1. InSbS<sub>2</sub>Te, 2D slab: PBE+D3 (remark: doubtful) IP 6.13 eV
2. In<sub>3</sub>Ga<sub>3</sub>Se<sub>4</sub>S<sub>2</sub>, 2D slab: GGA-PBEsol (remark: doubtful) IP 6.03 eV
3. SnPtSe<sub>4</sub> [P2<sub>1</sub>/m], 2D slab, 2-layer stack: DFT-LDA IP 5.67 eV
4. Ge<sub>2</sub>STe [Cm], (010) slab, 6.0 Å slab: optB88-vdW IP 5.26 eV
5. Hf<sub>2</sub>TiS<sub>6</sub>, Hf<sub>Ti</sub><sup>0</sup> in a sheet, 36-site supercell: HSE IP 6.68 eV
6. corundum-type Ga<sub>2</sub>O<sub>3</sub>, (0001) slab, 9.1 Å slab: PBE+D3(BJ) IP 6.84 eV
7. SiP2 [Pbam], sheet, 3 layers: r2SCAN+D3(BJ) IP 5.30 eV
8. HfSnS<sub>4</sub> [Imma], (110) slab, 7.8 Å slab: r²SCAN IP 6.42 eV
9. TaNbO<sub>5</sub> [Cm], (010) slab, 9.6 Å slab: GGA-PBEsol IP 6.19 eV
10. 2H-AgCoO2 [P63/mmc], (11-20) surface, 4.3 Å film: HSEsol IP 5.72 eV
11. In<sub>2</sub>SbI [P6<sub>3</sub>mc], 2D slab, 1 monolayer: HSE06@PBE (remark: doubtful) IP 4.98 eV
12. 3R-MoS2 [R3m], sheet, 1 layer: r2SCAN+D3(BJ) IP 6.11 eV; vs observed: MoS2 (2H monolayer, P63/mmc): ionisation energy 6.02 eV (monolayer, UPS)